formula & symmetry & case & functional & remark & calculated smallest direct gap [eV] & observed \\
\hline
α-GaLiO$_2$ & - & - & HSE06@PBE & - & 5.919 & GaLiO2 (Pna21): band gap 5.6 eV (powder, optical band gap) \\
(0001) beta-N$_4$Si$_3$ surface & - & 5.9 Å film & WC & - & 2.268 & bulk N4Si3 (c (cubic), Fd-3m): band gap 4.8 eV \\
(11$\bar{2}$0) Ge$_2$SiSn surface & R3m & 4.1 Å film, hydrogen-capped & DFT-PBE & - & 2.149 & - \\
RuSSb & P2$_1$/c & - & hybrid DFT (HSE06) & - & 1.905 & - \\
quartz (O$_2$Si) & P3$_2$21 & - & r2SCAN0+D4 & - & 9.118 & O2Si (P42/mnm): optical gap 8.75 eV (single crystal, 290 K, optical absorption threshold) \\
(100) SSe$_2$Zn$_3$ surface & Cmc2$_1$ & 17.6 Å film & DFT (r2SCAN) & - & 2.481 & - \\
HfO$_4$Ti & P2/c & - & hybrid DFT (HSE06) & - & 4.454 & - \\
(100) GeSi surface & Pmma & 5.9 Å film, hydrogen-capped & HSEsol & - & 2.158 & - \\
(110) rock-salt MgS surface & - & 7.3 Å film & HSE06@PBE & - & 2.849 & - \\
Al2AsSb & R3m & (11-20) surface, 4.2 Å film & PBE0@PBE & - & 3.133 & - \\
(11$\bar{2}$0) As$_2$Ga$_2$In$_3$P$_3$ surface & R3m & 4.1 Å film & DFT (r2SCAN) & - & 2.157 & - \\
(010) Ga$_2$InN$_3$ surface & Imm2 & 5.0 Å film & rev-vdW-DF2 & - & 1.227 & - \\
O$_3$PdSe & P2$_1$/m & - & rev-vdW-DF2 & - & 1.319 & - \\
(11$\bar{2}$0) PbSe$_2$Sn surface & R$\bar{3}$m & 4.3 Å film & HSEsol & - & 1.887 & - \\
In2AlP3 & Imm2 & - & HSE06@PBE & - & 2.134 & - \\
(10$\bar{1}$0) wurtzite AlAs surface & P6$_3$mc & 13.9 Å film & HSE03 & - & 2.156 & bulk AlAs (zincblende, F-43m): smallest direct gap 2.95 eV (300 K) \\
Cs2SnI6 & Fm-3m & (111) surface, 20.0 Å film & HSE03 & - & 0.766 & - \\
(110) AlN$_2$Sc surface & P4/mmm & 12.9 Å film & DFT-PBEsol & - & 1.159 & - \\
CdO & - & film, in (110) orientation,, about 9 Å thick, with Mg for the outermost Cd & DFT-PBEsol & - & 0.942 & - \\
(010) HfO$_4$Zr surface & P2$_1$/m & 7.2 Å film & HSE06@PBE & - & 5.471 & - \\
CdI2-type HfS$_2$ & - & - & LDA (VWN) & - & 1.618 & - \\
(11$\bar{2}$0) wurtzite MgO surface & - & 5.0 Å film & HSE06@PBE & - & 4.368 & bulk MgO (rocksalt, Fm-3m): band gap 7.5 eV (approximate value) \\
O$_4$PbSi & Pmn2$_1$ & - & HSE06@PBE & - & 1.596 & - \\
(11$\bar{2}$0) PbSSeSn surface & R3m & 8.4 Å film & HSE06@PBE & - & 1.528 & - \\
(110) Pb$_3$SeTe$_2$ surface & I4/mmm & 9.5 Å film & AM05 & - & 0.724 & - \\
(001) α-H$_2$Mg surface & P4$_2$/mnm & 18.0 Å film & DFT-PBEsol & - & 3.936 & - \\
(11$\bar{2}$0) BiP surface & R3m & 12.2 Å film & PW91 & doubtful: the gap is so narrow that the bands may be crossed or inverted & 0.655 & - \\
AlClO & Pmmn & free-standing 2D crystal, 2 layers & HSE06@PBE & - & 7.614 & - \\
(11$\bar{2}$0) BrCd$_2$ClH$_2$O$_2$ surface & P3m1 & 3.7 Å film & DFT (r2SCAN) & - & 3.939 & - \\
2H-SnS2 & P-3m1 & - & HSE06@PBE & - & 2.562 & smallest direct gap 2.88 eV (CdI2 type, single crystal, forbidden direct transitions, optical absorption) \\
(111) F$_2$Sn surface & Fm$\bar{3}$m & 13.4 Å film & HSE06@PBE & - & 4.769 & - \\
(10$\bar{1}$0) AlN surface & - & 13.5 Å film & PBE+D3(BJ) & - & 2.829 & bulk AlN (wurtzite, P63mc): band gap 6.0 eV (300 K) \\